First-principles data

Crystal; Symmetry; System; Functional; Remark; Result; measured
CoPt5Cu4; P4/mmm; -; PET-OMat-S (machine-learned potential); -; minimum optical phonon frequency ω_min at the Γ point (imaginary modes negative) 38.96 cm^-1; -
SiSe₂; P3̄m1; -; LDA; -; "strong optical absorption onset E_onset at 10 μm⁻¹ 1.839 eV; reflectance at 589 nm 34.04 %; index of refraction n for 589 nm light 3.691; extinction coefficient at 589 nm 0.615; index of refraction n for 193 nm light 1.928; extinction coefficient at 193 nm 2.772"; -
C₂N₂S; Pbca; (100) in-plane biaxial strain of +1%; GW (G0W0@PBE); -; computed E_gap 6.79 eV; -
C₆H₂B₂Cl₂Se₄; P1̄; -; r²SCAN+D3(BJ); doubtful; hole effective mass (harmonic mean over directions) 3.121 m_e; -
Sr₃Tl; P4/mmm; fixed Sr₃Al cell; TM; doubtful; "N(E) within ~0.2 eV of EF 1.032 states/eV per atom; average Fermi velocity 3.083 10⁵ m/s"; -
Ta4ReTe10; Cm; -2% biaxial strain in the (001) plane; r²SCAN+rVV10; -; volume per atom 26.3 A^3/atom; -
Pb3SnSeTe3; R3m; -; MACE-MPA-0 (machine-learned potential); -; minimum optical phonon frequency ω_min at the Γ point (imaginary modes negative) 30.15 cm^-1; -
Ti₈PdAuZn₂; I4/mmm; -; GGA-PBEsol; -; bulk modulus B 136 GPa; -
Bi₃Se₄; R3̄m; 1.5 GPa; rev-vdW-DF2; -; volume per atom 28.1 A^3/atom; Bi3Se4 (R-3m) at ambient pressure: volume 29.67 Å³/atom (diffraction)
Ta₂FeSi₂; P4/mbm; 4 GPa; r²SCANh; doubtful; computed E_gap 0.37 eV; -
Ba₂PbMoO₆; C2/m; -; TASK; doubtful; hole effective mass (harmonic mean over directions) 0.408 m_e; -
ZrPt₆Ag; P4/mmm; (001) in-plane biaxial strain of -2.4%; MS-PBEl; -; "N(E) within ~0.2 eV of EF 0.769 states/eV per atom; E(ε) − E(0) 18.59 meV atom⁻¹; direction-averaged in-plane stress σip (positive for tension) -8.538 GPa"; -